Computed values

As measured, Fe2O3 (R-3c) has a bulk modulus of 231 GPa (powder, X-ray diffraction under hydrostatic compression below 30 kbar). With r2SCAN+U, we obtain for Rh2O3(II)-type Fe2O3 a first-order pressure coefficient of the electronic gap of -3.1 meV/GPa, a calculated volumetric deformation potential of the energy gap of 0.68 eV, a calculated volume deformation potential of the minimum direct band gap of 0.53 eV, a normalized volume derivative of the magnetic moment, (V/M)(dM/dV) of 0.13 and a bulk modulus of elasticity of 215 GPa.
Calculations on C6H8N2O2 (P2_1/c) with r2SCAN+rVV10 yield a first-order pressure coefficient of the electronic gap of -79.3 meV/GPa, a calculated volumetric deformation potential of the energy gap of 1.23 eV, a calculated volume deformation potential of the minimum direct band gap of 1.01 eV and a bulk modulus of elasticity of 15.5 GPa.
With r2SCAN+U, we obtain for O8P2SrVZn (P-1) a first-order pressure coefficient of the electronic gap of 17.1 meV/GPa, a calculated volumetric deformation potential of the energy gap of -1.48 eV, a calculated volume deformation potential of the minimum direct band gap of -1.63 eV, a normalized volume derivative of the magnetic moment, (V/M)(dM/dV) of 0.10 and a bulk modulus of elasticity of 86.7 GPa.
Calculations on AgORb (I4/mmm) with r2SCAN yield a first-order pressure coefficient of the electronic gap of 46.7 meV/GPa, a calculated volumetric deformation potential of the energy gap of -1.36 eV, a calculated volume deformation potential of the minimum direct band gap of -1.43 eV and a bulk modulus of elasticity of 29.1 GPa.
With r2SCAN+U, we obtain for CF5FeO3Sr2 (P2_1/c) a first-order pressure coefficient of the electronic gap of 22.3 meV/GPa, a calculated volumetric deformation potential of the energy gap of -1.29 eV, a calculated volume deformation potential of the minimum direct band gap of -1.30 eV, a normalized volume derivative of the magnetic moment, (V/M)(dM/dV) of 0.01 and a bulk modulus of elasticity of 58.1 GPa.
With r2SCAN, we obtain for AuBa2O6Sc (R-3m) a first-order pressure coefficient of the electronic gap of 32.5 meV/GPa, a calculated volumetric deformation potential of the energy gap of -3.86 eV, a calculated volume deformation potential of the minimum direct band gap of -3.78 eV and a bulk modulus of elasticity of 119 GPa.
With r2SCAN, we obtain for FeGe4P4 (P1) a first-order pressure coefficient of the electronic gap of 17.1 meV/GPa, a calculated volumetric deformation potential of the energy gap of -1.77 eV, a calculated volume deformation potential of the minimum direct band gap of -3.16 eV and a bulk modulus of elasticity of 103 GPa.
With r2SCAN, we obtain for Ca3Ga2N4 (C2/c) a first-order pressure coefficient of the electronic gap of 46.1 meV/GPa, a calculated volumetric deformation potential of the energy gap of -5.36 eV, a calculated volume deformation potential of the minimum direct band gap of -5.36 eV and a bulk modulus of elasticity of 116 GPa.